Experiment gives TlSbS2 (P-1) a volume of 26.66 Å³/atom (diffraction). rev-vdW-DF2 gives triclinic thallium antimony sulfide a cell volume per atom of 27.0 Å3/atom.
Experimentally, CdP4 (P21/c) has a band gap of 0.91 eV. evGW0 predicts that CdP₄ (cadmium tetraphosphide) (space group P2₁/c, No. 14) (geometry: r2SCAN) has a computed minimum direct band gap of 1.27 eV.
HSE06 gives In₃Ru (space group P4₂/mnm, No. 136) (geometry: r2SCAN) a computed band gap of 0.56 eV.
When CGeV2 (P63/mmc) is measured, the bulk modulus is 165 GPa (MAX phase). PBEsol predicts that CGeV₂ MAX phase has a bulk modulus of 199 GPa.
TASK predicts that wolframite-type indium tantalate (geometry: r2SCAN) has a computed band gap of 4.99 eV.
As measured, GaN (P63mc) has a C33 of 398 GPa (wurtzite, single crystal, bulk), a C44 of 105 GPa (298 K) and a C66 of 123 GPa (give or take 10). LAK predicts that wurtzite gallium nitride has a stiffness matrix element C33 of 391 GPa, a stiffness matrix element C44 of 97.5 GPa and a stiffness matrix element C66 of 122 GPa.
Experimentally, GaS8V4 (rhombohedral lacunar spinel, R3m) has an ordered moment of 0.22 μB (for V, 1.5 K, powder neutron diffraction). PBE0 predicts that lacunar spinel GaS₈V₄ (space group F-43m, No. 216) has a spin magnetic moment μS on the vanadium atom of 1.69 μ_B.
Experiment gives GeMnRh2 (Fm-3m) a = 5.993 Å (L21, 298 K). r2SCAN predicts that Heusler GeMnRh₂ (space group Fm-3m, No. 225) has a cell length a of 6.046 Å.